First-principles data

[r2SCAN+rVV10] pyrochlore-type indium pyrosilicate: heat of formation = -2.5 eV atom⁻¹
[LDA] In2O3 (C2/m): theoretical direct gap Eg,dir = 0.914 eV [experimental value: In2O3 (Ia-3): band gap 2.95 eV (ceramic, diffuse reflectance)]
[GAM] Ta2V3 (Fmmm, orthorhombic), at 4 GPa: atomic volume = 15 Å3/atom
[rVV10] Lu2PbI2 (R-3m, rhombohedral), (0001) biaxial strain, ε = -1.5%: atomic volume = 34 Å3/atom